First-principles data

Crystal & Space group & Case & Theory & Remark & Result & experimental value \\
\hline
Cd3Be2S4Te & R3m & - & PBEsol & - & enthalpy of formation -0.62 eV atom⁻¹ & - \\
calcium vanadium oxide (CaV2O6) & C2/m & - & PBEsol & - & lattice parameter along the a axis 10.32 Å; unit-cell parameter b 3.621 Å; c-axis length 7.171 Å; ρ 3.021 g/cm³; avg. NN distance rNN 1.777 Å; angle β between the conventional lattice vectors a and c 102.5 deg & a = 10.063, b = 3.674, c = 7.04 Å (powder, synchrotron X-ray diffraction, on the paper's own axes) \\
AsB2P & P-4m2 & +3% shear, axes [100] and [001] & GFN1-xTB (tight binding) & - & calculated band gap 1.49 eV & - \\
BaMoO4 & P21/m & - & PET-OMAD-S (machine-learned potential) & - & Hill-averaged shear modulus GH 13.94 GPa; Young's modulus (Voigt–Reuss–Hill average) 37.11 GPa; polycrystalline Poisson's ratio ν (Hill average) 0.331; polycrystalline longitudinal sound velocity 3.389 km/s; isotropic aggregate VS 1.703 km/s; θD^el 220.6 K & BaMoO4 (I41/a): Debye temperature 295 K (calorimetric, relaxation calorimetry at very low temperatures) \\
rhodium germanide (Rh3Ge2) & P-3m1 & - & HSE06 & - & minimum optical phonon frequency ω_min at the Γ point (imaginary modes negative) 140.6 1/cm & - \\
Li-Ti-Pt-Al compound LiTiPtAl & F-43m & - & PBEsol & - & minimum optical phonon frequency ω_min at the Γ point (imaginary modes negative) 207.2 1/cm; average electronic part of the relative permittivity 20.41; average lattice thermal conductivity at 300 K 20.15 W/mK; isotropic average of the lattice thermal conductivity tensor at 300 K in the absence of isotopic disorder 20.80 W/mK; direction-averaged n(0) 4.518; extraordinary minus ordinary refractive index 0.000 & - \\
Ca-Ga compound Ca2Ga3 & Immm & - & HSE06 & without LO-TO splitting & highest phonon wavenumber at q = 0 (without LO–TO splitting) 207 1/cm & - \\
Ga2MgS2SeTe & P1 & - & r2SCAN & - & static dielectric constant ε0 8.8 & - \\